Calculated properties

compound  space group  system  functional  remark  result  expt.
alpha-Ti  P63/mmc  +1% biaxial strain in the (11-20) plane  WC  -  density of states N(E) averaged over approximately E_F ± 0.2 eV 1.204 states/eV per atom; average v_F 2.464 10⁵ m/s  -
Tl2SnSeTe  P21/m  using the K2SnSeTe cell parameters  r2SCAN50  -  theoretical E_g^dir 2.577 eV; optical transition energy (median) 5.184 eV  -
PbCN2  P63/mmc  -  vdW-DF-cx  -  theoretical E_g^dir 2.151 eV  -
Cu2CaGeTe4  I-4  -  DFT-HSE06  -  theoretical E_g^dir 0.739 eV; hole effective mass (harmonic mean over directions) 0.308 m0  -
Pb3YTe4  Cmmm  -  PET-OMAD-S (machine-learned potential)  doubtful: it relaxed to a cell whose proportions differ from the given one's by over 8%; without LO-TO splitting  maximum zone-center phonon frequency (no LO-TO splitting) 135 cm^-1  -
C5H3ClN2O2  P1  at 4 GPa  r2SCAN+D3(BJ)  -  cell volume per atom 9.5 Å^3/atom  C5H3ClN2O2 (P1) at ambient pressure: volume = 11.50 Å³/atom (100 K, diffraction)
CuTiS3  P21/m  -  vdW-DF-C09  doubtful: it includes the strain energy of another functional's geometry  E_f -0.89 eV atom⁻¹  -
Ir5Co  Amm2  spins up-down-up-down  AM05  -  density of states N(E) averaged over approximately E_F ± 0.4 eV 1.306 states/eV per atom; largest local spin magnetic moment μ_spin 0.899 Bohr magnetons  -
Sc2S3  R-3m  -  MS2  -  optical transition energy (median) 4.981 eV  -
ScSb3Se4Te2  -  two-dimensional (2D) nanosheet, uniaxially strained in-plane by +2%, normal to a shortest lattice vector  DFT-PBEsol  doubtful  electron affinity χ 4.85 eV  -
PtNO2F6  Cmmm  -0.8% uniaxial strain parallel to [010]  rev-vdW-DF2  -  net magnetic moment μ 0.10 μ_B/atom  -
KLi2InF6  R-3  -  SevenNet-0 (machine-learned potential)  -  cell volume per atom 15.6 Å^3/atom  -
Hg2Mg2SeTe3  P3m1  -  PET-OMat-S (machine-learned potential)  -  C44 10.62 GPa; isotropic Poisson ratio (VRH) 0.345; polycrystalline longitudinal sound velocity 3.054 km s⁻¹; polycrystalline shear wave velocity 1.487 km s⁻¹; θ_D^el 153.3 K  -
CaNiBr6  R-3  -  DFT-r2SCAN  -  C33 49.50 GPa; C44 14.39 GPa; isotropic Poisson ratio (VRH) 0.322; polycrystalline shear wave velocity 1.595 km s⁻¹; θ_D^el 175.8 K  -
W3MnSe8  R-3m  -  rev-vdW-DF2  -  density of states N(E) averaged over approximately E_F ± 0.4 eV 0.539 states/eV per atom; spin polarization near the Fermi level 25.05 %; largest local spin magnetic moment μ_spin 2.366 Bohr magnetons  -
BaNa2GeSSe3  Cm  biaxially strained by +2% in the (001) plane  LMBJ  -  hole effective mass (harmonic mean over directions) 1.368 m0  -
VF3  Pm-3m  -  LDA+U  -  density of states N(E) averaged over approximately E_F ± 0.2 eV 0.724 states/eV per atom; average v_F 1.972 10⁵ m/s; spin polarization near the Fermi level 100 %; largest local spin magnetic moment μ_spin 1.893 Bohr magnetons  -
NbMoO5  Pmma  -  DFT-r2SCAN  -  density of states N(E) averaged over approximately E_F ± 0.4 eV 0.275 states/eV per atom  -
Sc5Ag4Al  P4/mmm  biaxially strained by +0.75% in the (100) plane  TM  -  density of states N(E) averaged over approximately E_F ± 0.2 eV 0.740 states/eV per atom  -
CsCl-type SrTe  Pm-3m  at 3 GPa  DFT (LDA)  -  cell volume per atom 29.5 Å^3/atom  -
InAl3BP5  R3m  -  DFT (LDA)  -  E_f -0.28 eV atom⁻¹  -
Ba2LaSbO6  P4/mmm  -  DFT-PBEsol  -  cell volume per atom 16.6 Å^3/atom  -
CaNi3Si2  P6/mmm  +1% biaxial strain in the (10-10) plane  DFT-r2SCAN  -  theoretical energy band gap 0.00 eV  -
MnCo2Zn3  Cmmm  -  MS0  -  net magnetic moment μ 1.10 μ_B/atom  -